Computed values

## KSn2Se4 in Cm
r²SCAN+rVV10 results
E_form: -0.70 eV/atom

## Nb3ZrC4 in #166
PBEsol results
volumetric mass density: 7.61 g/cc
energy relative to competing phases: 13 meV per atom
density of states at the Fermi level: 0.34 per eV per atom

## La5Si3 in #193
r²SCAN+rVV10 results
V/N: 29.8 Å³/atom
measured: La5Si3 (I4/mcm): volume = 28.05 Å³/atom (diffraction)

## Bi2O2Te in #139
PBEsol results
magnetization M: 0.00 Bohr magnetons per atom

## rock-salt HoSb (100)
r2SCAN results
surface energy: 0.62 J/m^2

## Zn2Ir2La in #139
r2SCAN results
bulk modulus K: 129 GPa

## OsLaGe3 in #107
r2SCAN results
E_form: -0.56 eV/atom

## Cd3Pd (101) in #139
r2SCAN results
remark: perhaps lowered by a distortion
surface energy: 0.88 J/m^2